First-principles data

When monoclinic O₅SbV in C2/c is calculated with r²SCAN+U, the calculated electronic band gap is 2.40 eV.

When hexagonal Ga₄SSe₃ in P-6m2 is calculated with HSE06+D3, the calculated electronic band gap is 1.84 eV.

We ran HSE06 on PtSnO4 in I41md and found that its calculated electronic band gap is 2.68 eV.

We ran HSE06 on Sc3MoN4 in P2/c and found that its calculated electronic band gap is 1.28 eV.

When monoclinic Ba₂GeSe₂Te₂ in P2₁/m is calculated with r2SCAN, the calculated electronic band gap is 1.20 eV.

When monoclinic Ag₄₀O₃₂Si₇Sn in Cm is calculated with HSEsol, the calculated electronic band gap is 1.56 eV.

When orthorhombic CsPrSe₃Zn in Cmcm is calculated with HSE06 (remark: 4f levels left out), the calculated electronic band gap is 2.87 eV.

When orthorhombic CaLiN in Pnma is calculated with HSE06, the calculated electronic band gap is 2.40 eV.

We ran HSE06 on triclinic Bi₆FeNb₃O₁₈ in P1 and found that its calculated electronic band gap is 3.64 eV.

We ran r²SCANh on BiSn7O16 in Immm and found that its calculated electronic band gap is 0.00 eV.

When orthorhombic Cu₂GeS₂Se in Imm2 is calculated with HSE06, the calculated electronic band gap is 0.69 eV.

When Sr2SiS4 in P21/m is calculated with DD-RSH-CAM with spin-orbit coupling, the calculated electronic band gap is 4.74 eV. Experimentally, it has a band gap of 4.35 eV (monoclinic P21/m, powder, diffuse reflectance).

When cubic BeCd₃Se₄ in P-43m is calculated with r2SCAN, the calculated electronic band gap is 1.63 eV.

We ran DD-r²SCANH with spin-orbit coupling on GaAl3N4 in Pm and found that its calculated electronic band gap is 5.84 eV. Experimentally, Al0.75Ga0.25N (alloy, wurtzite, P63mc) has a band gap of 5.25 eV (film, 300 K, deep-UV photoluminescence).

When HgCd3Te4 in P-43m is calculated with DD-RSH-CAM with spin-orbit coupling, the calculated electronic band gap is 1.15 eV. Experimentally, Cd0.75Hg0.25Te (alloy, F-43m) has an optical gap of 1.15 eV (film, electrodeposited as x = 0.72, annealed at 300 C with Hg loss, optical absorption).

When orthorhombic LaO₄Sc₂ in Cmcm is calculated with r2SCAN, the calculated electronic band gap is 0.00 eV.